Within DFT (r2SCAN), monoclinic PdCsSe (C2/m) is found to have a volume per atom of 32.3 Å^3/atom.
Within DFT (r2SCAN), the (10-10) surface of La2Bi4Al3Ir3O18 (P-3) (remark: perhaps lowered by a distortion) is found to have a specific surface energy of 1.28 J/m2.
tetragonal Ga₃Co₂Li₂ (I4/mmm) was studied in DFT-PBEsol, where its modulus of rigidity (G) equals 46 GPa and its modulus of elasticity in tension equals 108 GPa.
Within DFT (r2SCAN), trigonal Th₂SrN₃ (P3̄m1) is found to have a magnetic moment of 0.00 μB per atom.
HgNi15TiSi7O32 (Cm) was studied in r2SCAN+U, where its density ρ equals 5.60 g/cc and its energy relative to competing phases equals 43 meV per atom.
Within DFT (r2SCAN), TiCoSi (Pnma) is found to have a calculated Eg of 0.00 eV.
monoclinic Al₂WTi₃Si₆ (Cm) was studied in DFT (r2SCAN), where its magnetic moment equals 0.00 μB per atom.
Within DFT (r2SCAN), monoclinic WAcO₄Cl (C2/m) is found to have a volume per atom of 21.2 Å^3/atom.
monoclinic W₅Ag₂S₁₂ (P2) was studied in hybrid DFT (HSE06), where its calculated direct band gap equals 2.04 eV.
Within r2SCAN+U, orthorhombic CrCoO₄ (Cmcm) is found to have a modulus of rigidity (G) of 47 GPa and a modulus of elasticity in tension of 117 GPa.
Within DFT-PBEsol, rhombohedral Ru₃Y₂Si (R3̄m) is found to have a volume per atom of 16.9 Å^3/atom.
orthorhombic Ti₂CaO₅ (Cmmm) was studied in hybrid DFT (HSE06), where its calculated Eg equals 2.96 eV.
Within DFT (r2SCAN), trigonal AuNi₆Ge₂ (P3̄m1) (remark: the magnetic order is undecided) is found to have a magnetic moment of 0.07 μB per atom.
monoclinic ScBiO₃ (C2/c) was studied in DFT (r2SCAN), where its calculated Eg equals 3.23 eV.
monoclinic Nb₂Sr₂SiO₇ (P2₁) was studied in DFT (r2SCAN), where its formation energy from the elements equals -3.02 eV atom⁻¹.
Hf3Ni7 (P-1) was studied in DFT (r2SCAN), where its density ρ equals 11.82 g/cc, its energy relative to competing phases equals 39 meV per atom, its cohesive energy per atom equals 5.63 eV atom⁻¹ and its density of states at the Fermi energy equals 0.60 per eV per atom.
Within revTPSS, tetragonal GaInRh₂ (P4/mmm) is found to have a volume per atom of 14.8 Å^3/atom.
Within hybrid DFT (HSE06), triclinic LiGeS₂ (P1̄) is found to have a formation energy from the elements of -0.79 eV atom⁻¹.
monoclinic SnZrO₄ (P2/c) was studied in DFT (r2SCAN), where its formation energy from the elements equals -2.77 eV atom⁻¹.
The (100) surface plane of NaCl-type SrO was studied in DFT (r2SCAN), where its ionisation energy equals 3.75 eV.
orthorhombic AlMgBO₄ (Pnma) was studied in DFT (r2SCAN), where its density ρ equals 3.46 g/cc, its energy relative to competing phases equals -12 meV per atom and its cohesive energy per atom equals 6.29 eV atom⁻¹. In the lab, AlMgBO4 (Pnma) shows a density of 3.52 g/cm³ (sinhalite, single crystal, brownish-green natural gem, highest values found).
Within evGW0 from r2SCAN, LaNbO4 (I41/a) is found to have a minimum vertical QP gap in eigenvalue-only self-consistent GW with fixed W (evGW0) of 6.78 eV. As measured, LaNbO4 (monoclinic fergusonite, C2/c) has a band gap of 4.35 eV (powder, UV-vis diffuse reflectance).
Within r2SCAN+rVV10, orthorhombic ZnSnN2 (Pna21) is found to have a density ρ of 6.58 g/cc, an energy relative to competing phases of -104 meV per atom and a cohesive energy per atom of 3.81 eV atom⁻¹.
Within DFT (r2SCAN), a neutral O-site vacancy in orthorhombic GaAsO₄ (Pna2₁) (oxygen-rich environment) is found to have a defect formation enthalpy ΔHf of 2.72 eV.